{"compound": "Au₇Cu₂", "space_group": "P-31m", "method": "r²SCAN", "lattice constant a [Å]": 4.993, "lattice constant c [Å]": 6.829}
{"compound": "Ga₆AlAs₅Sb₂", "space_group": "R3m", "method": "r²SCAN", "lattice constant a [Å]": 4.110, "lattice constant c [Å]": 70.50}
{"compound": "SnGe₅", "space_group": "P6₃mc", "system": "Al_Ge (site 3 of 5), sublattice concentration 1/40", "method": "r²SCAN", "lattice constant a [Å]": 4.105, "lattice constant c [Å]": 20.43, "mean distance from the doped site to its 4 nearest neighbours [Å]": 2.482, "change in volume per atom [%]": -0.128}
{"compound": "Mg₃Pt₃Al₂", "space_group": "P6₃/mcm", "method": "r²SCAN", "lattice constant a [Å]": 7.606, "lattice constant c [Å]": 5.253}
{"compound": "Hf₂Ni₂Si₃", "space_group": "P2₁/m", "method": "r²SCAN", "lattice constant a [Å]": 3.826, "lattice constant b [Å]": 6.373, "lattice constant c [Å]": 8.440}
{"compound": "CdIn₄P₄S", "space_group": "R3m", "method": "r²SCAN", "lattice constant a [Å]": 4.173, "lattice constant c [Å]": 51.18}
{"compound": "Sr₂SnI₆", "space_group": "C2/m", "method": "HSE06+D3", "lattice constant a [Å]": 19.74, "lattice constant b [Å]": 4.712, "lattice constant c [Å]": 9.031, "density [g/cm³]": 4.225, "mean distance to the nearest neighbour [Å]": 3.237, "β of the conventional cell [°]": 99.07}
{"compound": "hexagonal BaTiO₃", "space_group": "P6₃/mmc", "experiment": "a = 5.722 Å (6-layer polytype, single crystal)", "method": "r²SCAN", "lattice constant a [Å]": 5.731, "lattice constant c [Å]": 13.97}